Calculated properties

crystal; symmetry; system; functional; atomic volume [Å^3/atom]; measured
MoInScO6; Pbcn; -; DFT-r2SCAN; 11.8; -
Pb3Ge10Te10S3; R3; -; r2SCAN+rVV10; 27.6; -
PtBa8Te5; R-3m; -; r2SCAN+rVV10; 46.0; -
HfSe2S; P21/m; -; HSE06+D3; 21.1; -
Ti2Cu3Na6GeO12; Pc; -; r2SCAN+U; 13.6; -
CuCoO2; P63/mmc; no spin; r2SCAN+U; 9.8; CuCoO2 (R-3m): volume = 10.05 Å³/atom (diffraction)
V3CdHgAgSr2O12; Ibca; -; DFT-r2SCAN; 13.9; -
TiFe2O5; C2/c; -; r2SCAN+U; 10.5; volume = 10.43 Å³/atom (diffraction)
SrLaTiN3; C2/c; -; DFT-r2SCAN; 16.4; -
CdNb6S8; P-3; -; DFT-r2SCAN; 18.2; -
IrSiTe; P21/c; -; HSEsol; 18.7; -
Ta6GeSb; Pm-3; -; DFT-r2SCAN; 17.7; -
Ag2Al2Te3S; C2; -; r2SCAN+rVV10; 27.6; -
Sc4Ca3O8; Cmcm; -; DFT-r2SCAN; 12.2; -
Pd2Be3Si; P63/mmc; -; DFT-r2SCAN; 10.8; -
Al2BeMgSrN4; P2/m; -; DFT-HSE06; 11.1; -
Bi2Ba2O; Pccm; -; DFT-r2SCAN; 38.3; -
Al2TeSe2; Cmc21; -; optB88-vdW; 25.8; -
Hf3Mg2N4; R-3m; -; DFT-r2SCAN; 12.6; -
Ag2VO6As; P-1; -; r2SCAN+rVV10; 12.7; -
InAsTe2; R-3m; -; HSEsol; 27.6; -
Nb3Hg4Sr2O10; Cmmm; -; r2SCAN+rVV10; 16.2; -
IrPd2PtCu4As; Amm2; -; r2SCAN+rVV10; 13.7; -
NiTi3N; Cmcm; -; DFT-r2SCAN; 12.7; -